1. NbTiBaKO6 in F-43m: DFT (LDA) theoretical Eg 1.6 eV
2. hexagonal BN, -1.5% biaxial strain parallel to (0001): LDA (VWN) theoretical Eg 3.5 eV [measured: unstrained BN (hexagonal, P63/mmc): band gap 5.96 eV]
3. gray Se: optB88-vdW (remark: doubtful: it relaxed to a cell whose proportions differ from the given one's by over 8%) theoretical Eg 0.4 eV [measured: band gap 1.85 eV (300 K)]
4. orthorhombic In2Ba2O5, -1% [100] uniaxial strain: HSE06@PBE theoretical Eg 2.3 eV [measured: In2Ba2O5 (Ima2): optical gap 2.94 eV (at an unstated temperature, by diffuse reflectance spectroscopy, on a polycrystal)]
5. WSeTe in P-6m2: HSE06@PBE theoretical Eg 1.2 eV
6. ZnPb3O4 in P4mm, on the lattice of ZnSn3O4: r²SCAN+D3(BJ) theoretical Eg 1.5 eV
7. ZrS2 in Pca2_1, +1.5% axial strain along [100] at fixed cross-section: GFN1-xTB (tight binding) theoretical Eg 0.7 eV [measured: unstrained ZrS2 (P-3m1): band gap 1.78 eV (single crystal, optical absorption)]
8. ordered Mg0.2Hg0.8S in I-4: DFT (LDA) (remark: doubtful: the gap is so narrow that the bands may be crossed or inverted) theoretical Eg 0.0 eV